Computed values

When Co2VGa (Fm-3m) is measured, the volume is 12.08 Å³/atom (diffraction). Co2VGa [Fm-3m] was studied in r2SCAN, where its average volume per atom equals 12 Å3/atom. Within r2SCAN, the (01-1) AgZn3GaS5 surface [P1] is found to have a surface energy γ of 0.5 J/m2. Nb2MoO8 [Cm] was studied in HSE06, where its calculated band-gap energy equals 3.2 eV. LiPt [P-6m2] was studied in r2SCAN+D4, where its net spin moment equals 0.0 μB per atom. BaCdO2 [P3121] was studied in r2SCAN, where its ρ equals 5.97 g/cm3, its signed distance to the hull of all other phases (positive above) equals 65 meV/atom and its E_coh per atom equals 4.19 eV per atom. MgWN2 [P21/m] was studied in r2SCAN, where its average volume per atom equals 10 Å3/atom. Within r2SCANh, KNOF2 [Pnma] is found to have a calculated band-gap energy of 4.8 eV. Ho7Pt3 [P63mc] was studied in r2SCAN, where its ρ equals 11.17 g/cm3 and its Fermi-level density of states equals 1.094 per eV per atom. SrV4O8 [C2/m] was studied in r2SCAN+U, where its ρ equals 3.93 g/cm3 and its signed distance to the hull of all other phases (positive above) equals 86 meV/atom. LiV2Mo2O8(AsO4) [P21/c] was studied in HSE06, where its calculated minimum direct energy gap equals 2.54 eV and its calculated band gap with SOC equals 2.54 eV. Within r2SCAN, Cu in dilute solid solution in Sc2C3 [I4/mmm] is found to have an enthalpy of solution of Cu of 0.97 eV, an enthalpy of dissolution per Cu atom at saturation of 0.97 eV, a Cu impurity relaxation volume Ω_rel of 9.1 Å^3 and a ΔH_sol(saturation) − ΔH_sol(elemental reference) of 0.00 eV. Within r2SCAN, GeNb6O16 [Cc] is found to have a bulk modulus K of 116 GPa. In the lab, LaSF (P4/nmm) shows a band gap of 2.71 eV (powder, diffuse reflectance). LaSF (lanthanum fluorosulfide) [P4/nmm] was studied in HSE06, where its calculated band-gap energy equals 2.4 eV. Ni4Ga3Sb [Im-3m] was studied in r2SCAN+rVV10, where its average volume per atom equals 13 Å3/atom. When V2O5 (Pmmn) is measured, the band gap is 2.23 eV. α-vanadium pentoxide was studied in HSE06, where its calculated band-gap energy equals 3.3 eV. WTc2Si [Fm-3m] was studied in r2SCAN, where its E_f equals -0.3 eV per atom.